Crystal; Symmetry; Case; expt.; Method; Remark; Result
InScGaAlO₆; R3, #146; -; -; PBE; -; electron effective mass 0.36 m_e
Li₉Al₄; C2/m, #12; (001)-oriented surface, film 5.2 angstroms in thickness; -; r2SCAN+D3(BJ); -; density of states within about 0.2 eV of the Fermi level 0.292 states/eV per atom
NbSnS₂Se₂; P3m1, #156; point defect Bi_S (next to 3 Nb), 1 of 8 replaced; -; PBE+D3(BJ); -; "lattice constant a 3.594 Å; lattice constant c 11.88 Å; mean distance from the doped site to its 3 nearest neighbours 2.972 Å; change in volume per atom 2.020 %"
cubic BAs; F-43m; (110) surface, 11.8 Å film; -; r2SCAN; -; ionization potential 5.31 eV
ZnSeO4; P2/c; (001) surface, 9.6 Å film; -; PBEsol; doubtful: the cells may differ in a second way, such as a distortion that only some of them made, so their differences needn't come from the stated change; ionization potential 8.21 eV
α-PbO2-type SnO2; Pbcn; (001) surface, 5.2 Å film; SnO2 (rutile, P42/mnm): ionisation energy = 8.5 eV; HSE06@PBE; -; ionization potential 8.63 eV
ThCr2Si2-type SrCo₂P₂; -; (101)-oriented surface, film 7.1 angstroms in thickness; -; PBEsol; -; "mean distance to the nearest neighbour 2.328 Å; distance between the film's outermost nuclei 6.013 Å; shortest distance between two atoms 2.104 Å"
Bi4SSe3Te2; C2/m; -; -; PET-MAD-S 1.6+D3(BJ) (machine-learned potential); without LO-TO splitting; highest zone-center phonon 183 cm-1
ilmenite-type magnesium metastannate; -; -; -; PBEsol; -; volume 11.3 Å³/atom
MgZn2S2Se; P3m1; (11-20) surface, 7.9 Å film; -; PBEsol; -; ionization potential 6.11 eV
HfZrN₂; I4₁/amd, #141; (001)-oriented surface, film 4.6 angstroms in thickness; -; rev-vdW-DF2; -; density of states within about 0.2 eV of the Fermi level 0.501 states/eV per atom
Li₂ReCl₆; R-3, #148; 2D sheet, 2-layer; -; PBE+D3(BJ); -; magnetic moment 0.33 μB/atom
orthorhombic BaCl2; Pnma; neutral Ba vacancy, 24-atom cell; -; PBE; -; "mean outward shift of the defect site's first shell of neighbours 0.110 Å; largest shift of a host atom 0.705 Å"
InGa₂As₃; I-4m2, #119; (100)-oriented surface, film 4.2 angstroms in thickness; -; rVV10; -; ionization potential 5.11 eV
K₂Au₃; Immm, #71; (100)-oriented surface, film 4.8 angstroms in thickness; -; r2SCAN; doubtful; density of states within about 0.2 eV of the Fermi level 0.229 states/eV per atom
Nb₄C₂PS; P-6m2, #187; -; -; PET-OMAD-S (machine-learned potential); -; bulk modulus 203 GPa
Na₇Al₃O₈; P-1, #2; point defect Ga_Al (site 2 of 3), 1 of 6 replaced; -; PBE0+D3(BJ); -; "computed widest gap near the Fermi level 5.167 eV; computed gap between filled and empty levels 5.167 eV"
Hf₃TiAl₂C₂; P3m1, #156; point defect W_Ti, 1 of 4 replaced; -; r2SCAN; -; density of states within about 0.4 eV of the Fermi level 0.317 states/eV per atom
gallium monosulfide; R3m, #160; 2D sheet, 4-layer; -; PBE0@PBE; -; electron affinity 3.42 eV
Ti₂N₂O; Cc, #9; -; -; PBE; -; volume 10.6 Å³/atom
Ba₂LaNbO₆; C2/m, #12; (010)-oriented surface, film 9.2 angstroms in thickness; -; PBEsol; -; electron affinity 2.57 eV
In₈O₁₁N; P1, #1; two solute atoms near each other; -; r2SCANh+D4; -; "net spin moment of the cell 2 μB; largest spin moment on one atom 0.761 μB"
zinc-blende ZnSe; -; (110)-oriented surface, film 9.8 angstroms in thickness; -; LDA; -; "mean distance to the nearest neighbour 2.371 Å; distance between the film's outermost nuclei 8.195 Å; shortest distance between two atoms 2.345 Å"
WTaCuAl5; P4/mmm; Zn substituting for Cu, 1 in 4; -; PBE; -; density of states within about 0.4 eV of the Fermi level 0.299 states/eV per atom
elemental potassium; Im-3m, #229; (111)-oriented surface, film 12.2 angstroms in thickness; -; PBE; -; density of states within about 0.2 eV of the Fermi level 0.768 states/eV per atom
1T-LiTiS2; P-3m1; (10-10) surface, 5.9 Å film; -; PBEsol; -; density of states within about 0.2 eV of the Fermi level 0.758 states/eV per atom
BiSbTe₃; R3m, #160; 2D sheet, 2-layer; -; HSE06@PBE; doubtful; ionization potential 4.92 eV
CaZnPI; R3m, #160; point defect v_P[0], 28-atom simulation cell; -; PBE; -; "mean outward shift of the defect site's first shell of neighbours -0.112 Å; largest shift of a host atom 0.130 Å"
CdHgSTe; P3m1, #156; (11-20)-oriented surface, film 8.7 angstroms in thickness; -; HSE06; -; computed band gap 1.83 eV
Al2InGa3P6; Cm; -; -; PBE; -; hole mass (harmonic mean over directions) 0.273 m_e
Si2GeN4; P1; neutral N vacancy (site 6 of 16), 28-atom cell; -; r2SCAN; -; "mean outward shift of the defect site's first shell of neighbours -0.033 Å; largest shift of a host atom 0.212 Å"
β-MoB2; R-3m; (11-20) surface, 4.5 Å film; -; PBE; -; surface energy 2.99 J/m2